Formula & Space group & System & observed & Theory & Remark & Result \\
\hline
ordered Ba$_{0.5}$Sr$_{0.5}$Al$_{2}$O$_{4}$ & P$\bar{3}$1m, trigonal & - & - & r2SCAN+D4 & - & volume per atom 13.5 Å³/atom \\
LaY$_{3}$O$_{4}$F$_{4}$ & I4mm, tetragonal & - & - & SevenNet-l3i5+D3(BJ) (machine-learned potential) & doubtful: the cell and its end members may not have kept one structure & enthalpy of mixing ΔH$_{mix}$ from the P4/nmm end members YOF and LaOF 14.18 meV atom⁻¹ \\
MnCoF$_{6}$ & R$\bar{3}$, rhombohedral & - & - & hybrid DFT (HSE06) & not the ground state & maximum atom-resolved spin moment 2.728 μ_B \\
chalcopyrite AgGaSe$_{2}$ & - & - & volume 24.42 Å³/atom (diffraction) & hybrid DFT (HSE06) & - & volume per atom 25.1 Å³/atom \\
TiIrMgAl & F$\bar{4}$3m, cubic & - & - & DFT (r2SCAN) & - & ρ 8.067 g/cm^3; mean NN distance 2.691 angstrom; lattice parameter a 6.214 angstrom; average of the 8 shortest interatomic distances from the Mg site 2.691 angstrom \\
Ta3MoAsP3 & Amm2 & - & - & r2SCAN-L & - & D(E) averaged from about 0.2 eV below to about 0.2 eV above E$_{F}$ 0.386 states/eV per atom \\
SiSe$_{2}$ & I$\bar{4}$2d, tetragonal & - & SiSe2 (phase not stated): band gap 2.4 eV & LAK & - & theoretical electronic band gap 3.08 eV \\
BaSr$_{2}$CaZn & P4/mmm, tetragonal & - & - & DFT (r2SCAN) & - & ρ 2.896 g/cm^3; mean NN distance 3.339 angstrom; lattice parameter a 6.307 angstrom; lattice parameter c 6.026 angstrom; average of the 6 shortest interatomic distances from the Zn site 3.107 angstrom \\
A15 V$_{3}$Sn & Pm$\bar{3}$n, cubic & (001)-plane biaxial strain: +0.5% & - & MS1 & - & D(E) averaged from about 0.2 eV below to about 0.2 eV above E$_{F}$ 1.393 states/eV per atom; E$_{strained}$ − E$_{unstrained}$ 0.705 meV atom⁻¹; direction-averaged in-plane stress σ$_{ip}$ (positive for tension) 1.795 GPa \\
ordered CdSe$_{0.125}$Te$_{0.875}$ & P$\bar{4}$m2, tetragonal & - & - & PBEsol+D3(BJ) & - & volume per atom 32.4 Å³/atom \\
In$_{5}$GaSe$_{3}$S$_{3}$ & P3m1, trigonal & - & - & rVV10 & - & frequency of the lowest Γ-point optical mode (negative values denote imaginary frequencies) 16.37 cm⁻¹ \\
Sn$_{3}$Ge$_{4}$S$_{3}$Se$_{4}$ & R3m, rhombohedral & - & - & DFT (LDA) & - & volume per atom 22.0 Å³/atom \\
half-Heusler TiPtSn & - & - & volume 19.48 Å³/atom (diffraction) & DFT (r2SCAN) & - & volume per atom 19.8 Å³/atom \\
LaMn2Ga2 & I4/mmm & - & - & DFT (PBEsol) & not the ground state & frequency of the lowest Γ-point optical mode (negative values denote imaginary frequencies) 112.3 cm⁻¹ \\
NaAg2AlCl6 & R3 & - & - & hybrid DFT (HSE06) & - & E$_{f}$ -1.28 eV per atom \\
fcc Ir & Fm-3m & +0.8% uniaxial strain along [110] & unstrained Ir (Fm-3m): resistivity 5.3 μΩ cm (298 K, near room temperature) & DFT (PBEsol) & - & room-temperature resistivity 4.4 μΩ·cm \\
TaNb$_{2}$Au$_{6}$ & R$\bar{3}$m, rhombohedral & - & - & PET-MAD-S 1.6 (machine-learned potential) & - & transverse sound velocity v$_{t}$ of the polycrystalline aggregate 1.836 km s⁻¹; θ$_{D}$ from the mean sound velocity 238.3 K \\
ordered Mg$_{0.5}$Cd$_{0.5}$S & P$\bar{4}$m2, tetragonal & (001)-plane biaxial strain: -1.2% & - & BLYP & - & volume per atom 25.3 Å³/atom \\
SrNi$_{4}$O$_{8}$ & R$\bar{3}$m, rhombohedral & - & - & PBEsol+DMFT & - & maximum long-time d-shell magnetic moment in the paramagnetic phase 1.751 μ_B; largest instantaneous d-electron local moment 1.824 μ_B \\
Al5As2P3 & R3m & -0.75% biaxial strain in the (0001) plane & - & DFT (PBEsol) & without LO-TO splitting & highest optical phonon frequency at Γ 456 cm⁻¹ \\
ordered K$_{0.25}$Rb$_{0.75}$BrF & Amm2, orthorhombic & - & - & DFT (PBEsol) & - & direction-averaged hole mass m$_{h}$ (harmonic mean) 2.178 m_e; G$_{VRH}$ 8.18 GPa; aggregate Young's modulus Y (VRH) 21.81 GPa; highest Γ-point phonon frequency of the simulation cell 299.7 cm⁻¹; Poisson's ratio (Hill) 0.333; speed of sound (longitudinal, polycrystalline) 2.960 km s⁻¹ \\
Sr3Al2MoO9 & P-3m1 & - & - & DFT (PBEsol) & - & electron band mass 0.92 m_e \\
CaRh$_{2}$TlPb & I4mm, tetragonal & pressure: 5 GPa & - & hybrid DFT (HSE06) & without LO-TO splitting & highest optical phonon frequency at Γ 217 cm⁻¹ \\
BaPbW$_{2}$O$_{8}$ & I$\bar{4}$m2, tetragonal & - & - & hybrid DFT (HSE06) & - & theoretical direct band gap 5.952 eV \\
ZrNiAuAl & P$\bar{6}$m2, hexagonal & - & - & SevenNet-0 (machine-learned potential) & - & volume per atom 16.9 Å³/atom \\
Ga$_{2}$AlNP$_{2}$ & I$\bar{4}$m2, tetragonal & uniaxial strain ε = -1.5% along [001] & - & MS-PBEl & - & E$_{strained}$ − E$_{unstrained}$ 1.300 meV atom⁻¹; σ (uniaxial, tension positive) -1.827 GPa \\
L12 TaCo$_{3}$ & - & (111)-plane biaxial strain: +1.6% & - & DFT (PBEsol) & - & frequency of the lowest Γ-point optical mode (negative values denote imaginary frequencies) 163.3 cm⁻¹ \\
MoPdSe$_{4}$ & P2$_{1}$/c, monoclinic & - & - & SevenNet-l3i5 (machine-learned potential) & - & E$_{f}$ -0.26 eV per atom \\
HfV3C4 & Pm-3m & - & - & hybrid DFT (HSE06) & - & speed of sound (longitudinal, polycrystalline) 8.561 km s⁻¹; transverse sound velocity v$_{t}$ of the polycrystalline aggregate 5.200 km s⁻¹; θ$_{D}$ from the mean sound velocity 802.9 K \\
YHfIr$_{2}$ & P4/mmm, tetragonal & - & - & hybrid DFT (HSE06) & doubtful: it includes the strain energy of another functional's geometry & E$_{f}$ -1.02 eV per atom \\
InCu & P63/mmc & - & - & PET-OMat-S (machine-learned potential) & - & E$_{f}$ 0.05 eV per atom \\
Li$_{2}$CuSbS$_{4}$ & I$\bar{4}$, tetragonal & - & - & SevenNet-l3i5 (machine-learned potential) & - & transverse sound velocity v$_{t}$ of the polycrystalline aggregate 2.124 km s⁻¹; θ$_{D}$ from the mean sound velocity 254.7 K \\